When unstrained Li (Im-3m) is measured, the resistivity is 9.35 μΩ cm (298 K) and the resistivity is 9.32 μΩ cm (295 K, ideal, residual resistivity subtracted). When unstrained Li (phase not stated) is measured, the electron–phonon coupling constant is 0.4 (recommended thermodynamic lambda). When Li (Im-3m) (-0.8% biaxial strain in the (001) plane) is calculated with PBEsol, the phonon resistivity ρ$_{ph}$ perpendicular to c at T = 300 K is 11.21 uOhm cm, the c-axis ρ$_{e}$-ph at 300 K is 10.77 uOhm cm, the electron-phonon coupling strength λ is 0.456 and the conduction-electron mean free path at 300 K is 11.44 nm.
Measurements on Zn (P63/mmc) find a resistivity of 5.8 μΩ cm (hexagonal, single crystal, in the basal plane), a resistivity of 6.1 μΩ cm (hexagonal, single crystal, along c, 298 K) and an electron–phonon coupling constant of 0.38 (hcp). When hcp Zn (P63/mmc) is calculated with PBEsol, the phonon resistivity ρ$_{ph}$ perpendicular to c at T = 300 K is 5.723 uOhm cm, the c-axis ρ$_{e}$-ph at 300 K is 4.783 uOhm cm, the electron-phonon coupling strength λ is 0.356 and the conduction-electron mean free path at 300 K is 18.86 nm.
Measurements on Pt2Si (I4/mmm) find a resistivity of 35.2 μΩ cm (film, 295 K, four-point probe). When tetragonal Pt$_{2}$Si is calculated with r2SCAN, the phonon resistivity ρ$_{ph}$ perpendicular to c at T = 300 K is 4.660 uOhm cm, the c-axis ρ$_{e}$-ph at 300 K is 3.550 uOhm cm, the electron-phonon coupling strength λ is 0.267 and the conduction-electron mean free path at 300 K is 35.87 nm.
We ran PBEsol on ZrTi2N3 (P-3m1) and found that its phonon resistivity ρ$_{ph}$ perpendicular to c at T = 300 K is 17.18 uOhm cm, its c-axis ρ$_{e}$-ph at 300 K is 14.69 uOhm cm, its electron-phonon coupling strength λ is 0.642 and its conduction-electron mean free path at 300 K is 4.795 nm.
When tetragonal Re$_{2}$Nb (I4/mmm, #139) is calculated with r2SCAN, the phonon resistivity ρ$_{ph}$ perpendicular to c at T = 300 K is 13.62 uOhm cm, the c-axis ρ$_{e}$-ph at 300 K is 18.04 uOhm cm, the electron-phonon coupling strength λ is 0.840 and the conduction-electron mean free path at 300 K is 4.712 nm.
In experiments on unstrained ZrN (Fm-3m), the electron–phonon coupling constant is 0.67. In experiments on unstrained ZrN (NaCl type, Fm-3m), the resistivity is 13.6 μΩ cm (298 K). In experiments on unstrained ZrN (fcc, Fm-3m), the resistivity is 21 μΩ cm. We ran r2SCAN on B1 ZrN (+3.6% (001) biaxial strain, out-of-plane dimension fixed) and found that its phonon resistivity ρ$_{ph}$ perpendicular to c at T = 300 K is 25.92 uOhm cm, its c-axis ρ$_{e}$-ph at 300 K is 17.46 uOhm cm, its electron-phonon coupling strength λ is 1.135 and its conduction-electron mean free path at 300 K is 3.256 nm.
When tetragonal Ni$_{2}$LaB$_{2}$C (I4/mmm, #139) is calculated with PBEsol, the phonon resistivity ρ$_{ph}$ perpendicular to c at T = 300 K is 12.84 uOhm cm, the c-axis ρ$_{e}$-ph at 300 K is 21.62 uOhm cm, the electron-phonon coupling strength λ is 0.292 and the conduction-electron mean free path at 300 K is 8.886 nm.
When hexagonal Hf$_{2}$CN (P$\bar{6}$m2, #187) is calculated with PBEsol, the phonon resistivity ρ$_{ph}$ perpendicular to c at T = 300 K is 30.01 uOhm cm, the c-axis ρ$_{e}$-ph at 300 K is 17.72 uOhm cm, the electron-phonon coupling strength λ is 0.396 and the conduction-electron mean free path at 300 K is 8.013 nm.
When rock-salt YS (Fm$\bar{3}$m, #225) (biaxially strained by -0.8% in the (001) plane) is calculated with r2SCAN, the phonon resistivity ρ$_{ph}$ perpendicular to c at T = 300 K is 22.55 uOhm cm, the c-axis ρ$_{e}$-ph at 300 K is 24.91 uOhm cm, the electron-phonon coupling strength λ is 0.704 and the conduction-electron mean free path at 300 K is 4.369 nm.
In the lab, unstrained Cu3Pt (ordered L1_2, Pm-3m) shows a resistivity of 2.7 μΩ cm (298 K, phonon part only, residual resistivity subtracted). When L12 Cu$_{3}$Pt (+1.5% (111) biaxial strain, out-of-plane dimension fixed) is calculated with PBEsol (remark: doubtful), the phonon resistivity ρ$_{ph}$ perpendicular to c at T = 300 K is 3.700 uOhm cm, the c-axis ρ$_{e}$-ph at 300 K is 3.407 uOhm cm, the electron-phonon coupling strength λ is 0.126 and the conduction-electron mean free path at 300 K is 27.21 nm.
Measurements on unstrained Ta (Im-3m) find an electron–phonon coupling constant of 0.69 (tunnelling). Measurements on unstrained Ta (bcc, Im-3m) find a resistivity of 13 μΩ cm (298 K). Measurements on unstrained Ta (body-centered cubic, Im-3m) find a resistivity of 13.5 μΩ cm (293 K). When cubic Ta (Im$\bar{3}$m, #229) (+3% (001) biaxial strain, out-of-plane dimension fixed) is calculated with r2SCAN, the phonon resistivity ρ$_{ph}$ perpendicular to c at T = 300 K is 19.96 uOhm cm, the c-axis ρ$_{e}$-ph at 300 K is 18.91 uOhm cm, the electron-phonon coupling strength λ is 1.187 and the conduction-electron mean free path at 300 K is 2.661 nm.
In the lab, unstrained PdTe (NiAs-type hexagonal, P63/mmc) shows a resistivity of 61.7 μΩ cm (single crystal, 300 K, four-probe resistivity). In the lab, unstrained PdTe (P63/mmc) shows an electron–phonon coupling constant of 0.7 (polycrystal, by McMillan's formula, McMillan formula from Tc and a Debye temperature of 200 K). When kotulskite (PdTe) (P63/mmc) (+0.75% biaxial strain in the (0001) plane) is calculated with PBEsol, the phonon resistivity ρ$_{ph}$ perpendicular to c at T = 300 K is 24.73 uOhm cm, the c-axis ρ$_{e}$-ph at 300 K is 17.07 uOhm cm, the electron-phonon coupling strength λ is 0.650 and the conduction-electron mean free path at 300 K is 5.517 nm.
When hexagonal LaI (P6$_{3}$/mmc, #194) is calculated with PBEsol, the phonon resistivity ρ$_{ph}$ perpendicular to c at T = 300 K is 20.31 uOhm cm, the c-axis ρ$_{e}$-ph at 300 K is 60.29 uOhm cm, the electron-phonon coupling strength λ is 0.217 and the conduction-electron mean free path at 300 K is 10.90 nm.
We ran PBEsol on delta-Al3Ni2 (P-3m1) (+1% uniaxial strain along [0001]) and found that its phonon resistivity ρ$_{ph}$ perpendicular to c at T = 300 K is 4.708 uOhm cm, its c-axis ρ$_{e}$-ph at 300 K is 6.747 uOhm cm, its electron-phonon coupling strength λ is 0.137 and its conduction-electron mean free path at 300 K is 28.41 nm.
When hexagonal MoP (+0.8% [0001] uniaxial strain) is calculated with PBEsol, the phonon resistivity ρ$_{ph}$ perpendicular to c at T = 300 K is 11.67 uOhm cm, the c-axis ρ$_{e}$-ph at 300 K is 8.460 uOhm cm, the electron-phonon coupling strength λ is 0.271 and the conduction-electron mean free path at 300 K is 11.10 nm.
When TiTaN2 (P-6m2) (on the lattice of HfTaN2) is calculated with PBEsol, the phonon resistivity ρ$_{ph}$ perpendicular to c at T = 300 K is 53.76 uOhm cm, the c-axis ρ$_{e}$-ph at 300 K is 22.75 uOhm cm, the electron-phonon coupling strength λ is 0.544 and the conduction-electron mean free path at 300 K is 3.744 nm.
When rhombohedral ordered Hf$_{0.5}$Zr$_{0.5}$C (R$\bar{3}$m, #166) is calculated with PBEsol, the phonon resistivity ρ$_{ph}$ perpendicular to c at T = 300 K is 15.41 uOhm cm, the c-axis ρ$_{e}$-ph at 300 K is 15.14 uOhm cm, the electron-phonon coupling strength λ is 0.176 and the conduction-electron mean free path at 300 K is 22.55 nm.
When hexagonal Ag$_{2}$O (P$\bar{3}$m1, #164) is calculated with r2SCAN, the phonon resistivity ρ$_{ph}$ perpendicular to c at T = 300 K is 36.88 uOhm cm, the c-axis ρ$_{e}$-ph at 300 K is 36.94 uOhm cm, the electron-phonon coupling strength λ is 0.484 and the conduction-electron mean free path at 300 K is 3.550 nm.
In the lab, TiH2 (Fm-3m) shows a resistivity of 71 μΩ cm (polycrystal, 298 K, AC impedance at 10 Hz). We ran r2SCAN on epsilon-TiH2 (I4/mmm) and found that its phonon resistivity ρ$_{ph}$ perpendicular to c at T = 300 K is 22.97 uOhm cm, its c-axis ρ$_{e}$-ph at 300 K is 21.40 uOhm cm, its electron-phonon coupling strength λ is 0.242 and its conduction-electron mean free path at 300 K is 7.853 nm.
When RhAl (P63/mmc) is calculated with r2SCAN, the phonon resistivity ρ$_{ph}$ perpendicular to c at T = 300 K is 11.30 uOhm cm, the c-axis ρ$_{e}$-ph at 300 K is 6.813 uOhm cm, the electron-phonon coupling strength λ is 0.333 and the conduction-electron mean free path at 300 K is 9.128 nm.
Experiment gives CuAl2 (I4/mcm) a resistivity of 6.5 μΩ cm (295 K). Experiment gives CuAl2 (θ, body-centred tetragonal, I4/mcm) a resistivity of 7 μΩ cm (293 K). We ran PBEsol on trigonal CuAl$_{2}$ (P$\bar{3}$m1, #164) and found that its phonon resistivity ρ$_{ph}$ perpendicular to c at T = 300 K is 4.503 uOhm cm, its c-axis ρ$_{e}$-ph at 300 K is 8.509 uOhm cm, its electron-phonon coupling strength λ is 0.280 and its conduction-electron mean free path at 300 K is 19.70 nm.
Experiment gives InTi2C (P63/mmc) at ambient pressure a resistivity of 20 μΩ cm (polycrystal, 295 K). When InTi$_{2}$C MAX phase (10 GPa) is calculated with PBEsol, the phonon resistivity ρ$_{ph}$ perpendicular to c at T = 300 K is 7.325 uOhm cm, the c-axis ρ$_{e}$-ph at 300 K is 32.29 uOhm cm, the electron-phonon coupling strength λ is 0.121 and the conduction-electron mean free path at 300 K is 20.17 nm.
As measured, Ti2CAl (P63/mmc) has a resistivity of 40 μΩ cm (ceramic) and a resistivity of 22.7 μΩ cm (ceramic). When H-phase Ti$_{2}$CAl is calculated with PBEsol, the phonon resistivity ρ$_{ph}$ perpendicular to c at T = 300 K is 8.431 uOhm cm, the c-axis ρ$_{e}$-ph at 300 K is 33.61 uOhm cm, the electron-phonon coupling strength λ is 0.153 and the conduction-electron mean free path at 300 K is 15.84 nm.
As measured, Zr0.5Nb0.5C (alloy, Fm-3m) has a resistivity of 68 μΩ cm (before irradiation). When ZrNbC2 (P4/mmm) (1 + 1 superlattice) is calculated with r2SCAN, the phonon resistivity ρ$_{ph}$ perpendicular to c at T = 300 K is 31.36 uOhm cm, the c-axis ρ$_{e}$-ph at 300 K is 19.96 uOhm cm, the electron-phonon coupling strength λ is 0.805 and the conduction-electron mean free path at 300 K is 4.516 nm.